Simulation summary

[HSE06@PBE] zincblende Si0.5Ge0.5, (110) face, 6.0 Å film, hydrogen-capped: EA = 2.92 eV
[DFT-PBE] bismuth oxyselenide in I4/mmm, (101) face, 11.2 Å film: EA = 3.23 eV
[LAK] carbon, Si_C in a sheet, under +3.2% of biaxial strain in its plane, 1 in 32: EA = 4.16 eV
[hybrid DFT (HSE06)] B3 aluminium antimonide, (110) face, 19.6 Å film: EA = 4.02 eV [measured: electron affinity = 3.6 eV (single crystal, (110) face, 300 K)]
[DFT-PBE] Pt2PBr in R3m, 2D form, 2 layers (remark: doubtful): EA = 5.12 eV
[r²SCAN+D3(BJ)] AlGaO3 in R3m, 2D form, 1 layer (remark: doubtful): EA = 6.92 eV
[DFT-PBEsol] Mg3STe2 in P-3m1, (11-20) face, 10.0 Å film: EA = 4.19 eV
[DFT (r2SCAN)] H2Al2SO3, sheet (remark: doubtful): EA = 0.82 eV
[DFT-PBE] PbSnS2 in C2/m, (100) surface, 20.6 Å film: EA = 3.71 eV
[DFT (LDA)] CdMg5O6 in C2/m, (100) face, 13.9 Å film: EA = 3.82 eV
[rev-vdW-DF2] 2H-MoTe2 in P63/mmc, sheet, 1 layer: EA = 3.98 eV [measured: MoTe2 (P63/mmc): electron affinity = 4.14 eV (film, 5.6 nm, UPS valence edge combined with the Tauc gap)]
[DFT-PBEsol] hexagonal-diamond germanium, (10-10) face, 10.4 Å film, hydrogen-capped: EA = 3.62 eV
[LDA+U] TiGeO4 in Cmmm, (010) face, 9.6 Å film: EA = 6.57 eV
[LAK] indium(II) sulfide, 2D form: EA = 4.18 eV
[DFT-PBE] SnBiSbSe4, sheet (remark: doubtful): EA = 4.99 eV
[DFT-PBE] InScYN3, (010) slab, about 7 Å thick (on the ordered crystal's own axes): EA = 2.70 eV